manganese iron indium nitride Mn₂FeInN (space group P4/mmm) / SCAN (remark: doubtful: it relaxed to a cell whose proportions differ from the given one's by over 8%) / density of states within about 0.2 eV of the Fermi energy 0.555 states/eV per atom / DOS spin polarization near EF -45.60 % / maximum atom-resolved spin moment 3.406 μ_B
intermetallic Zr₂MnAg (space group P4/mmm), at 7.5 GPa / PBEsol+SOC / density of states within about 0.2 eV of the Fermi energy 0.889 states/eV per atom
copper palladium tin antimonide Cu₆Pd₂Sn₃Sb (space group Pmm2) / DFT (PBEsol) / computed band-gap energy 0.00 eV
Co3N (space group P6322), no spin / WC / density of states within about 0.2 eV of the Fermi energy 1.676 states/eV per atom
Ge₇Se₆Te (space group C2/m) / hybrid DFT (HSE06) (remark: doubtful: the gap is so narrow that the bands may be inverted) / effective mass of electrons 0.11 mₑ
InSb₄S₇ (space group P-3m1) / MS2 / density of states within about 0.4 eV of the Fermi energy 0.247 states/eV per atom
Lu₄NO₃ (space group Pm-3m) / hybrid DFT (HSE06) / bulk modulus B0 166 GPa
barium indium oxide Ba₃In₂O₆ (space group I4/mmm) / DFT (LDA) / computed band-gap energy 0.91 eV; vs expt.: band gap 2.8 eV (tetragonal, powder)
reidite (zirconium orthosilicate) (space group I4₁/a), at 4 GPa / DFT (PBEsol) / absorption edge at α = 10 μm⁻¹ 4.504 eV / reflectance at 589 nm 14.20 % / n at 589 nm 2.209 / Im(ñ) at 589 nm 0.000 / n at 193 nm 2.718 / Im(ñ) at 193 nm 0.614; vs expt.: ZrSiO4 (zircon) at ambient pressure: refractive index 1.923 (at 589 nm, 293 K, birefringent crystal)
indium cadmium titanium chloride InCdTiCl₆ (space group P312) / DFT (PBEsol) / magnetic moment 0.11 μB per atom
intermetallic HfPd₇ (space group Fm-3m), at 6 GPa / DFT (PBEsol) / average volume per atom 14.6 A^3/atom
molybdenum nickel silicide MoNi₃Si₅ (space group P3m1) / r²SCAN+rVV10 / average volume per atom 13.3 A^3/atom
intermetallic MgMoIr₂ (space group P4/mmm) / LAK (remark: doubtful: it includes the strain energy of another functional's geometry) / heat of formation -0.41 eV/atom
intermetallic SrMg₂Cd₂ (space group I4/mmm) / hybrid DFT (HSE06) / lowest zone-center optical phonon frequency (negative if imaginary) 70.27 cm⁻¹
Ga2STe2 (space group C2/m) / r²SCAN+D3(BJ) / effective mass of electrons 0.30 mₑ
intermetallic TaCo₈ (space group I4/mmm), spins ferromagnetic / DFT (r2SCAN) / density of states within about 0.4 eV of the Fermi energy 0.916 states/eV per atom / DOS spin polarization near EF -66.12 % / maximum atom-resolved spin moment 1.671 μ_B
Cs3RbSe2 (space group P-4m2) / DFT (PBEsol) (remark: without LO-TO splitting) / top zone-centre optical mode 106 cm⁻¹
nickel lead hydride NiPbH₆ (space group R-3m) / hybrid DFT (HSE06) / computed minimum vertical band gap 3.230 eV / mh* (harmonic average over directions) 0.394 mₑ
Cd₃Be₂S₄Te (space group R3m) / DFT (r2SCAN) / ρ 4.479 g/cm^3 / average distance from each atom to its closest neighbor 2.386 Å / lattice parameter a 3.977 Å / c-axis lattice parameter 49.63 Å / ⟨d⟩ from the Be site to its 4 NNs 2.368 Å
La2NiTiO6 (space group R-3) / DFT (PBEsol) (remark: not the ground state; doubtful) / effective mass of electrons 1.01 mₑ
rubidium potassium zinc selenide RbKZnSe (space group F-43m), on the lattice of RbKZnTe / AM05+U / bulk modulus B0 8 GPa
barium ruthenium platinum oxide BaRuPtO₆ (space group P-31m) / TM / density of states within about 0.4 eV of the Fermi energy 0.619 states/eV per atom
InCuBa₂O₃S (space group P4/nmm), +4.5% shear strain between [110] and [001] / MN15 / absorption edge at α = 10 μm⁻¹ 5.126 eV / reflectance at 589 nm 12.45 % / n at 589 nm 2.090 / Im(ñ) at 589 nm 0.000 / n at 193 nm 2.295 / Im(ñ) at 193 nm 0.594
ordered Mg₀.₅Cd₀.₅BeS₂ (space group P3m1) / DFT (PBEsol) / effective mass of electrons 0.30 mₑ